Computed values

YbMg2SbBi (No. 156), -2.25% uniaxial strain along [0001], other dimensions held | DFT-PBE (remark: 4f levels left out) | theoretical smallest direct gap 0.837 eV
Mg2SnGeN4 (No. 7), -1% uniaxial strain along [001] | DFT-PBEsol | theoretical smallest direct gap 1.802 eV
rutile germanium(IV) oxide (No. 136) | GW (G₀W₀@PBE) | theoretical smallest direct gap 3.315 eV [expt.: band gap = 4.6 eV (rutile, single crystal, spectroscopic ellipsometry)]
ordered In0.5Ga1.5O3 (No. 8), -2% biaxial strain in the (010) plane | DFT-r2SCAN | theoretical smallest direct gap 2.423 eV [expt.: In0.5Ga1.5O3 (alloy, monoclinic beta-Ga2O3 type (dominant), C2/m): band gap = 4.55 eV (film)]
ScGe2TaO6 (Fm-3m) | DFT-HSE06 | theoretical smallest direct gap 2.788 eV
In4Ga3BN8 (No. 6) | HSE06@PBE | theoretical smallest direct gap 1.240 eV
MgCdZnO3 (No. 8), +3% uniaxial strain along [001] | HSE06@PBE | theoretical smallest direct gap 2.379 eV
LiAgClBr (No. 123), -1.2% biaxial strain in the (100) plane | revTPSS | theoretical smallest direct gap 3.359 eV
CdZn3O4 (Cm), +3.6% biaxial strain in the (001) plane | PBE0@PBE | theoretical smallest direct gap 2.535 eV [expt.: CdZn3O4 (alloy, P63mc): band gap = 2.46 eV (film, near-band-edge luminescence)]
SrAl2SnO6 (Imm2) | PBE+U | theoretical smallest direct gap 1.276 eV
diamond (carbon) | HSE03 | theoretical smallest direct gap 6.775 eV [expt.: smallest direct gap = 7.3 eV (diamond, 298 K)]
zinc-blende SiGe (F-43m), -0.5% biaxial strain in the (001) plane | GW (G₀W₀@LDA) | theoretical smallest direct gap 2.296 eV
MgZn2O3 (No. 44), +1% biaxial strain in the (001) plane | WC | theoretical smallest direct gap 1.351 eV [expt.: MgZn2O3 (alloy, P63mc): band gap = 3.99 eV (film, optical transmission)]
Mg3Pb5S7Se (No. 160), -0.8% biaxial strain in the (0001) plane | DFT-r2SCAN (remark: doubtful: the gap is so narrow that the bands may be crossed or inverted) | theoretical smallest direct gap 1.114 eV
K2TaNbO6 (Fm-3m) | DFT-PBE | theoretical smallest direct gap 1.914 eV
In2Ga5AlN8 (No. 8) | HSE06@PBE | theoretical smallest direct gap 2.346 eV